Calculated properties

Q: What does PBEsol on HSE06 bands+SOC give for ordered CaS0.5Se0.5 [P4/mmm]?
A: The orientation-averaged electron mobility at 300 K is 66.43 cm² V⁻¹ s⁻¹, the basal-plane electron mobility at 300 K is 68.06 cm² V⁻¹ s⁻¹, the electron mobility along the c axis at 300 K is 63.17 cm² V⁻¹ s⁻¹, the hole mobility at 300 K averaged over x, y and z is 36.20 cm² V⁻¹ s⁻¹, the in-plane (ab) hole mobility at 300 K is 39.33 cm² V⁻¹ s⁻¹ and the mobility of holes in the c direction at 300 K is 29.94 cm² V⁻¹ s⁻¹.

Q: What does PBEsol on HSE06 bands+SOC give for MgZnO2 [P-4m2] (-2% uniaxial strain along [001])?
A: The orientation-averaged electron mobility at 300 K is 217.0 cm² V⁻¹ s⁻¹, the electron mobility parallel to the applied stress at 300 K is 211.8 cm² V⁻¹ s⁻¹ and the electron mobility μe at 300 K averaged over directions normal to the stress axis is 219.6 cm² V⁻¹ s⁻¹.

Task: estimate the PBEsol on HSE06 bands+SOC result for trigonal Se [P3121] (under biaxial strain of +0.8% in the (11-20) plane).
Answer: orientation-averaged electron mobility at 300 K 321.6 cm² V⁻¹ s⁻¹, mean μe in the strained plane at 300 K 375.5 cm² V⁻¹ s⁻¹ and cross-plane electron mobility (normal to the strained plane, 300 K) 213.7 cm² V⁻¹ s⁻¹
Experiment gives unstrained Se (P3121) an electron mobility of 2 cm²/(V s) (293 K).

Q: What does PBEsol on HSE06 bands+SOC give for Zn3S2Te [P3m1] (under biaxial strain of -1.5% in the (0001) plane)?
A: The orientation-averaged electron mobility at 300 K is 451.0 cm² V⁻¹ s⁻¹, the mean μe in the strained plane at 300 K is 426.5 cm² V⁻¹ s⁻¹, the cross-plane electron mobility (normal to the strained plane, 300 K) is 499.9 cm² V⁻¹ s⁻¹, the hole mobility at 300 K averaged over x, y and z is 115.4 cm² V⁻¹ s⁻¹, the 300 K average hole mobility in the plane of the applied strain is 172.2 cm² V⁻¹ s⁻¹ and the μh,⊥ (⊥ to strained plane, T = 300 K) is 1.778 cm² V⁻¹ s⁻¹.

Task: estimate the PBEsol on HSE06 bands+SOC result for NaAuO2 [C2/m].
Answer: orientation-averaged electron mobility at 300 K 34.27 cm² V⁻¹ s⁻¹

Task: estimate the PBEsol on HSE06 bands+SOC result for half-Heusler LiZnP.
Answer: orientation-averaged electron mobility at 300 K 239.4 cm² V⁻¹ s⁻¹ and hole mobility at 300 K averaged over x, y and z 138.1 cm² V⁻¹ s⁻¹
When it is measured, the electron mobility is 25 cm²/(V s) (1e+16 carriers per cm³, 295 K, Hall mobility, Hall effect) and the hole mobility is 25 cm²/(V s).

Task: estimate the PBEsol on HSE06 bands+SOC result for LiAgS [Cmme].
Answer: orientation-averaged electron mobility at 300 K 100.1 cm² V⁻¹ s⁻¹ and hole mobility at 300 K averaged over x, y and z 97.97 cm² V⁻¹ s⁻¹

Q: What does PBEsol on HSE06 bands+SOC give for NaAgTe [F-43m]?
A: The orientation-averaged electron mobility at 300 K is 391.9 cm² V⁻¹ s⁻¹ and the hole mobility at 300 K averaged over x, y and z is 42.11 cm² V⁻¹ s⁻¹.

Task: estimate the PBEsol on HSE06 bands+SOC result for monoclinic InSe [C2/m] (+2.25% shear strain between [010] and [100]).
Answer: orientation-averaged electron mobility at 300 K 184.3 cm² V⁻¹ s⁻¹ and hole mobility at 300 K averaged over x, y and z 144.5 cm² V⁻¹ s⁻¹
Experiment gives unstrained InSe (phase not stated) an electron mobility of 900 cm²/(V s) (298 K) and a hole mobility of 5 cm²/(V s).

Task: estimate the PBEsol on HSE06 bands+SOC result for GaAl3N4 [Amm2] (+2% uniaxial strain along [100]).
Answer: orientation-averaged electron mobility at 300 K 573.8 cm² V⁻¹ s⁻¹, electron mobility parallel to the applied stress at 300 K 685.3 cm² V⁻¹ s⁻¹, electron mobility μe at 300 K averaged over directions normal to the stress axis 518.1 cm² V⁻¹ s⁻¹, hole mobility at 300 K averaged over x, y and z 35.50 cm² V⁻¹ s⁻¹, μh along the stress axis at 300 K 25.41 cm² V⁻¹ s⁻¹ and 300 K mobility of holes averaged over directions perpendicular to the stress 40.55 cm² V⁻¹ s⁻¹
Experimentally, Al0.75Ga0.25N (alloy, P63mc) has an electron mobility of 21.1 cm²/(V s) (film, 9.5e+18 carriers per cm³, n-type, Si-doped).

Q: What does PBEsol on HSE06 bands+SOC give for GaAl2BN4 [I-4] (at 9 GPa)?
A: The orientation-averaged electron mobility at 300 K is 561.7 cm² V⁻¹ s⁻¹, the basal-plane electron mobility at 300 K is 628.1 cm² V⁻¹ s⁻¹, the electron mobility along the c axis at 300 K is 428.9 cm² V⁻¹ s⁻¹, the hole mobility at 300 K averaged over x, y and z is 80.68 cm² V⁻¹ s⁻¹ and the in-plane (ab) hole mobility at 300 K is 80.72 cm² V⁻¹ s⁻¹.

Task: estimate the PBEsol on HSE06 bands+SOC result for CsBaSb [P4/nmm].
Answer: orientation-averaged electron mobility at 300 K 132.6 cm² V⁻¹ s⁻¹, basal-plane electron mobility at 300 K 136.6 cm² V⁻¹ s⁻¹ and electron mobility along the c axis at 300 K 124.5 cm² V⁻¹ s⁻¹